DFT results

We ran HSE06 hybrid DFT on Cs₂NaAcCl₆ in Fm3̄m, No. 225 and found that its formation energy is -2.32 eV/atom.
When LaCuS₂ in P2₁/c, No. 14 is calculated with an optimally tuned hybrid (PBE-based), the tuned share of exact exchange at short range is 24.4 % and the spread of the Wannier function that it's tuned on is 0.77 Å².
We ran r2SCAN+U on YFeO2 in R-3m and found that its net magnetic moment is 0.00 μB/atom.
When Mg₂Ir₅SiB₂ in P4/mbm, No. 127 is calculated with DFT (PBE), the formation energy is -0.58 eV/atom.
When C15 NpIr₂ is calculated with r2SCAN meta-GGA, the volume is 18.1 Å³/atom. In the lab, it shows a volume of 17.64 Å³/atom (diffraction).
When La₂Ta₂N₅F in Cm, No. 8 is calculated with r2SCANh, the calculated least direct gap is 2.10 eV, the density is 8.93 g/cm³ and the energy above competing phases is -23 meV/atom.
We ran r2SCAN meta-GGA on Sc3Ti2Sn3 in P63/mcm and found that its volume is 21.6 Å³/atom.
We ran r2SCAN meta-GGA on V2CN in R-3m and found that its formation energy is -0.87 eV/atom.
When Cs2AuP in Cmcm is calculated with r2SCAN+rVV10, the net magnetic moment is 0.00 μB/atom.
When BiU₂N₂ in I4/mmm, No. 139 is calculated with DFT (PBE), the largest atomic moment is 1.24 μB, the magnetisation is 0.37 T, the size of the spin polarisation at Fermi level is 91 % and the lead of parallel spins over the best other order is 18 meV per magnetic atom.
We ran r2SCAN+U on U5O13 in Pbcm and found that its shear modulus is 58 GPa and its Young's modulus is 154 GPa.
When potassium hexafluorocobaltate(III) in P1̄, No. 2 is calculated with r2SCAN+U, the formation energy is -2.75 eV/atom.
When orthorhombic cobalt diselenide is calculated with r2SCAN meta-GGA, the density is 6.90 g/cm³, the energy above competing phases is -42 meV/atom, the cohesive energy is 3.60 eV/atom and the states at Fermi level is 0.28 per eV per atom. Experimentally, it has a density of 7.23 g/cm³ (marcasite, from X-ray cell).
When Rb₂BeSiS₄ in C2, No. 5 is calculated with DFT (PBE), the volume is 27.5 Å³/atom.
We ran r2SCAN meta-GGA on ordered Mg₀.₅Zn₀.₅O in P3m1, No. 156 and found that its formation energy is -2.22 eV/atom.
We ran r2SCAN+rVV10 on TaBe₄C₃ in R3̄m, No. 166 and found that its formation energy is -0.36 eV/atom.
When K₃OF in R3c, No. 161 is calculated with r2SCAN meta-GGA, the volume is 22.8 Å³/atom.
When LuY₂O₃Cl₃ in Pmmn, No. 59 is calculated with HSE06 hybrid DFT, the calculated band gap is 6.05 eV.
We ran r2SCAN meta-GGA on RhIr₃S₆ in R3, No. 146 and found that its volume is 16.4 Å³/atom.
We ran r2SCAN meta-GGA on Na2SnTeO6 in R3 and found that its volume is 13.0 Å³/atom. In the lab, Na2SnTeO6 (P21/c) shows a volume of 11.35 Å³/atom (diffraction).
When LiAg2DyCl6 in R3 is calculated with r2SCAN+rVV10 (remark: 4f levels left out), the calculated band gap is 3.65 eV.
We ran DFT (PBE) on BaNdMo2O6 in P4/mmm and found that its shear modulus is 60 GPa and its Young's modulus is 162 GPa.
When orthorhombic perovskite potassium calcium chloride is calculated with r2SCAN meta-GGA, the density is 2.16 g/cm³, the energy above competing phases is -32 meV/atom and the cohesive energy is 3.94 eV/atom. Experiment gives it a density of 2.16 g/cm³ (chlorocalcite (orthorhombic)).
When Np₃Ga₈ in P6/mmm, No. 191 is calculated with r2SCAN meta-GGA, the formation energy is -0.34 eV/atom.